{"compound": "CaCd2P2", "space_group": "P-3m1", "system": "+1% biaxial strain in the (0001) plane", "experiment": "unstrained CaCd2P2 (P-3m1): band gap 1.58 eV (powder, photoluminescence)", "method": "HSE06@PBE", "calculated E_gap [eV]": 1.60}
{"compound": "TaNbP2", "space_group": "P1", "method": "DFT-PBEsol", "remark": "doubtful: it includes the strain energy of another functional's geometry", "relative energy E_rel (reference: C2 ordering) [meV per atom]": -0.134}
{"compound": "P4S5Se", "space_group": "Cm, monoclinic", "system": "pressurized to 0.5 GPa", "method": "PBE+D3(BJ)", "softest optical mode frequency at q = 0 (negative if unstable) [cm^-1]": 57.72}
{"compound": "MoVSi2", "space_group": "Cmmm", "system": "on the lattice of TiVSi2", "method": "DFT-PBEsol", "electronic density of states at the Fermi level N(EF) [states/eV per atom]": 0.828, "⟨vF⟩ [10⁵ m/s]": 4.681}
{"compound": "CO8Si2Sn", "space_group": "Imm2, orthorhombic", "method": "DFT-PBEsol", "remark": "doubtful", "hole effective mass mh* harmonically averaged over directions [m_e]": 1.691}
{"compound": "PSe4V", "space_group": "P-6m2, hexagonal", "method": "DFT (LDA)", "calculated E_gap [eV]": 0.00}
{"compound": "chromium titanium nitride (CrTi2N3)", "space_group": "P-3m1, trigonal", "method": "MACE-MPA-0 (machine-learned potential)", "elastic stiffness coefficient c44 [GPa]": 157.2, "Poisson's ratio νH in the Hill approximation": 0.271, "longitudinal wave speed cL in a polycrystal [km/s]": 8.525, "speed of sound (shear waves, polycrystal) [km/s]": 4.780, "Debye temperature derived from elastic moduli [K]": 758.7}
{"compound": "TaNbN2", "space_group": "Imm2", "method": "PET-OMat-S (machine-learned potential)", "atomic volume [Å³/atom]": 11.0}
{"compound": "MoS4Se4W3", "space_group": "Pmm2, orthorhombic", "system": "+1% biaxial strain parallel to (010)", "method": "HSE06@PBE", "calculated Eg^dir [eV]": 1.406}
{"compound": "fcc cobalt", "experiment": "saturation moment per atom 1.7 μB (fcc, bulk phase value)", "method": "DFT-PBE", "magnetic moment [μ_B/atom]": 1.70}
{"compound": "O6Te2TiZr3", "space_group": "Pm, monoclinic", "method": "DFT-r2SCAN", "unit-cell edge length a [Å]": 6.154, "b [Å]": 3.623, "length of lattice vector c [Å]": 9.121, "crystallographic density Dx [g/cm3]": 5.516, "average nearest-neighbour interatomic distance [Å]": 2.135, "β angle of the conventional unit cell [deg]": 95.21}
{"compound": "HfGeO4 (hafnium germanate)", "space_group": "Cmmm, orthorhombic", "system": "cell parameters taken from HfSnO4", "method": "DFT-PBE", "average nearest-neighbour interatomic distance [Å]": 2.059, "avg. NN distance at the Ge site (6 neighbors) [Å]": 2.048}
{"compound": "O6Si2Sn", "space_group": "C222, orthorhombic", "system": "under uniaxial strain of +1% in the [010] direction", "method": "DFT-PBEsol", "d_max from O to its first coordination shell [Å]": 1.623, "mean transverse strain ε_trans [%]": -0.325}
{"compound": "scandium indium aluminum nitride (Sc3In2Al3N8)", "space_group": "Cm, monoclinic", "system": "ordered Cm structure with 67% unlike-atom pairs", "method": "HSEsol", "remark": "doubtful: it includes the strain energy of another functional's geometry", "relative energy vs. the C2/m ordering with 33% heteroatomic pairs [meV per atom]": 45.82}
{"compound": "tin zinc oxide (SnZnO2)", "space_group": "P4mm, tetragonal", "system": "pressurized to 2 GPa", "method": "mBJ", "calculated Eg^dir [eV]": 2.331}
{"compound": "LiNbO3-type lithium tantalate", "system": "+2.25% biaxial strain parallel to (0001)", "experiment": "unstrained LiTaO3 (R3c): band gap 4.5 eV (UV absorption edge)", "method": "r²SCAN0", "calculated E_gap [eV]": 6.27}
{"compound": "MoS3SeSn", "space_group": "P3m1, trigonal", "system": "cell parameters taken from VSnS3Se", "method": "DFT-r2SCAN", "calculated E_gap [eV]": 0.00}
{"compound": "HfMoN2", "space_group": "P-3m1", "method": "DFT (LDA)", "remark": "doubtful", "N(E) within ~0.2 eV of EF [states/eV per atom]": 0.287}
{"compound": "hafnium titanium vanadium oxide (HfTi2VO8)", "space_group": "Pmmm, orthorhombic", "system": "under uniaxial strain of -2% in the [001] direction", "method": "DFT-PBE", "spin polarization ratio near the Fermi energy [%]": 92.72, "highest spin magnetic moment among all atomic sites [μ_B]": 1.009, "strain-induced change in total energy [meV per atom]": 5.437, "axial stress under uniaxial loading (tensile positive) [GPa]": -7.972}
{"compound": "Fe-Pt-Pd compound Fe2Pt3Pd3", "space_group": "Cmmm, orthorhombic", "system": "pressurized to 20 GPa", "method": "DFT-PBE", "atomic volume [Å³/atom]": 13.6}
{"compound": "Ru-Rh-Co compound RuRhCo2", "space_group": "P3m1, trigonal", "system": "+1.5% biaxial strain parallel to (0001)", "method": "PET-OMat-S (machine-learned potential)", "atomic volume [Å³/atom]": 12.8}
{"compound": "Li-Mg-Zn compound LiMg2Zn", "space_group": "Fm-3m, cubic", "method": "DFT-PBE", "N(E) within ~0.2 eV of EF [states/eV per atom]": 0.258, "⟨vF⟩ [10⁵ m/s]": 10.90}
{"compound": "AlGaNP", "space_group": "P3m1, trigonal", "method": "PET-OMAD-S (machine-learned potential)", "softest optical mode frequency at q = 0 (negative if unstable) [cm^-1]": 63.22}
{"compound": "PdNi", "space_group": "P-6m2", "system": "+2.25% biaxial strain in the (10-10) plane, other dimensions held", "method": "MEAM (force field)", "strain-induced change in total energy [meV per atom]": 15.87, "mean in-plane stress σ∥ (positive = tensile) [GPa]": 8.004}